First-principles data

We ran PET-OMat-S (machine-learned potential) on Ir2Pt3Cu2 [R3m, No. 160] and found that its lowest optical phonon frequency at Γ (imaginary shown as negative) is 36.65 1/cm.

We ran hybrid DFT (HSE06) on La6Co2Pd [P-31m, No. 162] (P-31m ordered phase, 33% dissimilar pairs) and found that its density of states N(E) averaged over approximately EF ± 0.4 eV is 0.844 states/eV per atom.

We ran PET-OMat-S (machine-learned potential) on Gd3S2F4 [I4/mmm, No. 139] (+3% uniaxial deformation along [001]) and found that its average volume per atom is 17.2 Å³/atom.

When CaIrFeGe2 [I-4m2, No. 119] is calculated with PET-OMat-S (machine-learned potential), the lowest optical phonon frequency at Γ (imaginary shown as negative) is 106.5 1/cm.

We ran DFT (PBEsol) on Rh2Al3 [P-3m1] and found that its E_f is -0.81 eV/atom.

We ran HSE12 on RuCoAg2Al6 [P3m1, No. 156] and found that its average volume per atom is 15.7 Å³/atom.

We ran BEEF-vdW on In2PbC [P6_3/mmc, No. 194] and found that its bulk elastic modulus is 48 GPa.

When V15Nb [Cmmm] is calculated with PET-OMat-S (machine-learned potential), the lowest optical phonon frequency at Γ (imaginary shown as negative) is 81.02 1/cm.

We ran DFT (r2SCAN) on SrP3 [C2/m, No. 12] (3 GPa) and found that its power reflection coefficient at 589 nm is 34.03 %, its refractive index at 589 nm is 3.707, its optical extinction coefficient at a wavelength of 589 nm is 0.566, its refractive index at 193 nm is 2.076 and its optical extinction coefficient at a wavelength of 193 nm is 2.262.

We ran DFT (LDA) on C4H3N3 [Pc, No. 7] (+3% uniaxial deformation along [001]) and found that its average volume per atom is 9.8 Å³/atom. As measured, unstrained C4H3N3 (Pc) has a volume of 10.74 Å³/atom (158 K, diffraction).

When W2NiPt [Pmmm] is calculated with hybrid DFT (HSE06), the calculated electronic band gap is 0.00 eV.

We ran hybrid DFT (HSE06) on Ca6Sc2O [Fm-3m, No. 225] and found that its average volume per atom is 31.4 Å³/atom.

We ran DFT (PBEsol) on B3 BeS ((111) biaxial strain, ε = -1.5%) and found that its reciprocal of the direction-averaged inverse hole effective mass is 0.450 m_e, its ΔE vs. the undeformed cell is 4.836 meV atom⁻¹ and its ⟨σ∥⟩ (tension positive) is -3.676 GPa.

When Hf5Ta [P-62m] is calculated with r2SCAN+rVV10, the density of states N(E) averaged over approximately EF ± 0.2 eV is 1.056 states/eV per atom.

When TiPt2Se5Te [P3m1, No. 156] is calculated with rVV10, the density of states N(E) averaged over approximately EF ± 0.2 eV is 0.267 states/eV per atom.

When C4HN5 [P2_1/c, No. 14] is calculated with GW (G0W0@PBEsol), the calculated lowest direct bandgap is 6.600 eV.

When ordered Cd0.75Hg0.25Se [Pmm2, No. 25] is calculated with DFT (PBEsol), the GH is 14.81 GPa, the polycrystalline Young's modulus (Hill) is 40.57 GPa, the VRH Poisson's ratio is 0.370, the polycrystalline longitudinal sound velocity is 3.394 km s⁻¹, the isotropic aggregate VS is 1.541 km s⁻¹ and the θD^el is 169.5 K.

We ran DFT (r2SCAN) on MgMo5Te8 [F-43m] and found that its GH is 24.03 GPa, its polycrystalline Young's modulus (Hill) is 65.80 GPa, its C11 is 112.9 GPa, its C12 is 69.28 GPa and its C44 is 25.65 GPa.

We ran MACE-MPA-0 (machine-learned potential) on Mg3Be4STe6 [R3m, No. 160] and found that its lowest optical phonon frequency at Γ (imaginary shown as negative) is 24.84 1/cm.

We ran DFT (PBEsol) on SnSe [I4/m, No. 87] ((001) biaxial strain, ε = -1.6%) and found that its average volume per atom is 30.9 Å³/atom. Measurements on unstrained SnSe (Fm-3m) find a volume of 27.27 Å³/atom (diffraction).

When Sr2AuSbO6 [C2/m, No. 12] is calculated with PBEsol+D3(BJ), the reciprocal of the direction-averaged inverse hole effective mass is 3.298 m_e.

When Cl [C2/m] is calculated with HSE06+D3(BJ), the calculated lowest direct bandgap is 3.324 eV.

We ran rev-vdW-DF2 on ordered Sn0.75Ge0.25Se2 [P-3m1, No. 164] and found that its E_f is -0.28 eV/atom.

We ran PET-OMat-S (machine-learned potential) on WCoGe [Pnma] and found that its lowest optical phonon frequency at Γ (imaginary shown as negative) is 77.06 1/cm.

We ran WC on CaMnSb2 [P4/nmm, No. 129] (remark: doubtful: it includes the strain energy of another functional's geometry) and found that its E_f is -0.43 eV/atom.

We ran HSE06+D3 on S [P3_221, No. 154] (1.5 GPa) and found that its average volume per atom is 23.1 Å³/atom. As measured, S (Fddd) at ambient pressure has a volume of 26.15 Å³/atom (293 K, diffraction).

When SrCrO4 [Pnma, No. 62] is calculated with SG4 (remark: doubtful), the reciprocal of the direction-averaged inverse hole effective mass is 2.371 m_e.

We ran r2SCAN+D3(BJ) on HfSnSe4 [C2/m, No. 12] and found that its E_f is -0.94 eV/atom.

When C6H10Se6 [C2] (at 6 GPa) is calculated with r2SCAN+D3(BJ), the conduction-band effective mass is 1.13 m_e.

When RaCr2Bi2 [I4/mmm, No. 139] ((110) biaxial strain, ε = +2%) is calculated with DFT (r2SCAN), the density of states N(E) averaged over approximately EF ± 0.2 eV is 0.515 states/eV per atom, the largest on-site spin moment is 3.989 μ_B, the ΔE vs. the undeformed cell is 4.075 meV atom⁻¹ and the ⟨σ∥⟩ (tension positive) is 1.058 GPa.

When PdPtB [Cm, No. 8] is calculated with vdW-DF-cx (remark: doubtful: it includes the strain energy of another functional's geometry), the total energy with respect to the Pmn21-ordered phase is 1.389 meV atom⁻¹.

When NbCu2CoAl2 [Pmma, No. 51] (+2% uniaxial deformation along [010]) is calculated with WC, the calculated electronic band gap is 0.00 eV.